formula, symmetry, case, functional, remark, result, experiment
Mn2Fe2Co, C2/m, "(100) surface, 5.7 Å film", PBEsol, -, work function φ 4.17 eV, -
Al6SiGe, P-6m2, -, MACE-MPA-0 (machine-learned potential), -, volume 16.3 Å³/atom, -
rhombohedral MoS2, -, "two-dimensional crystal, 2 layers", r2SCAN, doubtful, valence band maximum below the vacuum level 5.60 eV, "MoS2 (2H monolayer, P63/mmc): ionisation energy = 6.02 eV (monolayer, UPS)"
(11-20)-oriented Cd2HgS2Te surface, "P3m1, #156", 6.4 Å film, r2SCAN, -, EA 3.98 eV, -
NbMoS2Se2, "P3m1, #156", "point defect Sb_Se (next to 3 Mo), 1 in 8", PBE+D3(BJ), -, substitution energy E_sub 1.66 eV, -
(110)-oriented ordered Zr0.5Ti0.5Si2 surface, "F222, #22", 8.6 Å film, optB88-vdW, -, work function φ 4.16 eV, -
TaNb5As3P3, "Cm, #8", -, PBE, -, electronic DOS in a window of about ±0.4 eV centered on the Fermi energy 0.261 states/eV per atom, -
ordered In0.5Ga0.5S, "R3m, #160", "two-dimensional crystal, 2 layers", PBE+D3(BJ), doubtful, valence band maximum below the vacuum level 5.69 eV, -
ordered W0.5Mo0.5STe, "Cm, #8", -, LDA, -, average electron effective mass 0.55 m_e, -
HfCoB, "P-62m, #189", -, LDA, -, E_f -0.80 eV/atom, -
Ta4NbVN6, "P3, #143", -, r2SCAN, -, E_f -1.33 eV/atom, -
Na2SiO3, "Cmc21, #36", "point defect Cl_O (4-fold site), 1 in 18", LDA, doubtful, substitution energy E_sub 6.55 eV, -
tetragonal SrHfO3, -, "point defect La_Sr, 1 in 6", rSCAN, -, calculated widest band gap in the vicinity of the Fermi level 4.794 eV; calculated occupied-unoccupied gap 0.000 eV, "undoped SrHfO3 (cubic perovskite, Pm-3m): band gap = 6.1 eV"
IrCo2Ga3, "P4/mmm, #123", -, PET-OMat-S (machine-learned potential), without LO-TO splitting, ω_max(Γ) 257 cm-1, -
NbW3S4Se4, "Pm, #6", -, GFN1-xTB (tight binding), -, electronic DOS in a window of about ±0.4 eV centered on the Fermi energy 0.310 states/eV per atom, -
zincblende InSb, -, "neutral point defect v_Sb, 32-atom cell, Sb-rich", PBE, -, energy of formation 2.18 eV, -
millerite (NiS), R3m, "(11-20) surface, 14.1 Å film", PBEsol, -, mean NN distance 2.195 Å; vertical distance between the film's topmost and bottommost nuclei 12.76 Å; minimum atomic pair distance r_min 2.164 Å, -
HfZrC2, Pmmn, "neutral C vacancy (next to 4 Hf and 2 Zr), 32-atom cell, from the pure elements", PBEsol, -, energy of formation 1.26 eV, -
(100)-oriented Li2Ag5 surface, "C2/m, #12", 4.9 Å film, PBEsol, -, electronic DOS in a window of about ±0.2 eV centered on the Fermi energy 0.228 states/eV per atom, -
SnPbSSe, -, "neutral point defect S_Se in a sheet, 36-atom cell, from the pure elements", r2SCAN, doubtful: it includes the strain energy of another functional's geometry, energy of formation -0.24 eV, -
ordered Mg0.5Zn0.5Se, "R3m, #160", "point defect Ag_Zn, 1 in 7", PBEsol, doubtful: it includes the strain energy of another functional's geometry, substitution energy E_sub 2.02 eV, -
(001)-oriented KNa2SbS4 surface, "I-42m, #121", 11.7 Å film, PBEsol, -, mean NN distance 2.585 Å; vertical distance between the film's topmost and bottommost nuclei 10.18 Å; minimum atomic pair distance r_min 2.339 Å, -
(101)-oriented Bi2O2Se surface, "I4/mmm, #139", 11.1 Å film, r2SCAN, -, calculated electronic band gap 1.78 eV, -
(100)-oriented ordered Si1.5Ge0.5C surface, "Imm2, #44", 4.8 Å film, PBEsol, -, mean NN distance 1.946 Å; vertical distance between the film's topmost and bottommost nuclei 4.488 Å; minimum atomic pair distance r_min 1.808 Å, -
LuNi2B2C, I4/mmm, "(100) surface, 5.2 Å film", r2SCAN, -, work function φ 4.25 eV, -
Cu3Al4, "C2/m, #12", "neutral point defect B_i, 35-atom cell, Al-rich", MACE-MPA-0 (machine-learned potential), -, energy of formation 0.75 eV, -
(010)-oriented CsYAg8 surface, "C2/m, #12", 4.7 Å film, PBE, -, surface formation energy 0.53 J m⁻², -
ordered Sc0.5Ga0.5N, "R-3m, #166", -, PBEsol, -, volume 10.3 Å³/atom, -
β-H2CdO2, -, "two-dimensional crystal, 3 layers", PBE+D3(BJ), -, EA 2.46 eV, -
ordered Hf0.25Zr0.75O2, "P-4m2, #115", "point defect Ta_Zr (site 2 of 2), 8.33% Ta", PBE, -, lattice parameter a 3.613 Å; c 10.51 Å; average nearest-neighbor distance at the 4-coordinate dopant site 1.993 Å; volume change per atom -0.264 %, -
L21 MnNi2Ge, -, -, PBEsol, -, magnetic moment 0.98 μB/atom, -
GaAl2N3, "P3m1, #156", "point defect Cd_Ga, 1 in 4", RPBE, -, largest on-site spin moment 0.293 Bohr magnetons, -